Computed values

Within r2SCAN meta-GGA, AgHg$_{2}$InSe$_{4}$ in No. 8 is found to have an average distance from Se to its 4 nearest neighbors of 2.663 Å.
TeP2O6F2 in P-3 (-1% biaxial strain in the (0001) plane) was studied in r2SCAN+D4, where its theoretical bandgap energy equals 4.40 eV.
In$_{2}$AlAs$_{3}$ in No. 8 was studied in HSE06 hybrid DFT, where its cell volume per atom equals 22.3 Å^3/atom.
When GaN (P63mc) at ambient pressure is measured, the longitudinal speed of sound is 7.799 km/s (single crystal, average of measured single-crystal elastic constants), the transverse speed of sound is 4.44 km/s (from the single-crystal elastic constants) and the Debye temperature is 600 K (298 K). zinc-blende gallium nitride (under an applied pressure of 12 GPa) was studied in PET-OMAD-S (machine-learned potential), where its polycrystalline longitudinal sound velocity equals 7.537 km s⁻¹, its isotropic aggregate V$_{S}$ equals 3.950 km s⁻¹ and its Debye temperature from elastic constants equals 596.2 K.
CoNiSn$_{4}$ in No. 166 was studied in DFT (PBEsol), where its formation energy equals -0.19 eV atom⁻¹.
strontium diazenide in No. 139 was studied in DFT (PBEsol), where its electron-phonon resistivity at 300 K equals 12.8 μΩ-cm.
Within PET-OMAD-S (machine-learned potential), MgMoCu$_{2}$ in No. 123 is found to have a cell volume per atom of 13.8 Å^3/atom.
RhAlI6 in C2 was studied in vdW-DF3-opt2, where its effective mass of electrons equals 0.96 m₀.
Experimentally, LiAg2Al (Fm-3m) has a volume of 15.74 Å³/atom (diffraction). Within DFT (PBEsol), LiAg2Al in Fm-3m is found to have a cell volume per atom of 15.2 Å^3/atom.
Within HSE06 hybrid DFT, ScIn$_{2}$GaN$_{4}$ in No. 12 is found to have a theoretical bandgap energy of 1.98 eV.
Within SevenNet-0 (machine-learned potential), VMo$_{5}$Al$_{2}$ in No. 115 is found to have an elastic stiffness coefficient c$_{44}$ of 72.14 GPa, a ν$_{H}$ of 0.338, a polycrystalline longitudinal sound velocity of 6.362 km s⁻¹, an isotropic aggregate V$_{S}$ of 3.145 km s⁻¹ and a Debye temperature from elastic constants of 424.4 K.
SrAgSi$_{3}$ in No. 42 was studied in r2SCAN meta-GGA, where its unit-cell edge length a equals 6.207 Å, its b equals 6.211 Å, its unit-cell edge length c equals 10.24 Å, its ρ equals 4.709 g cm⁻³, its mean distance to the closest neighbouring atom equals 2.684 Å and its average distance from Ag to its 5 nearest neighbors equals 2.567 Å.
Within HSE06 hybrid DFT, Cs$_{3}$Au$_{3}$P$_{2}$ in No. 166 (+2.25% uniaxial strain parallel to [11$\bar{2}$0]) is found to have a cell volume per atom of 33.7 Å^3/atom.
Within DFT (PBEsol), orthorhombic BaNi$_{2}$P$_{4}$ is found to have an electronic DOS in a window of about ±0.2 eV centered on the Fermi energy of 0.321 states/eV per atom.
Within r2SCAN meta-GGA, CsKOsO$_{4}$ in No. 82 is found to have a ρ of 3.941 g cm⁻³, a mean distance to the closest neighbouring atom of 2.086 Å, a unit-cell edge length a of 6.599 Å, a unit-cell edge length c of 8.249 Å and a mean bond length between the K site and its 4 nearest neighbours of 2.665 Å.
Within r2SCAN meta-GGA, CsCl-type NiMn (-1.6% uniaxial strain parallel to [110]) is found to have a ρ of 7.603 g cm⁻³, a mean distance to the closest neighbouring atom of 2.521 Å, a min. Ni–1NN distance of 2.521 Å, a longest Ni–X distance (X = first-shell neighbor) of 2.532 Å and a mean transverse normal strain of 0.530 %.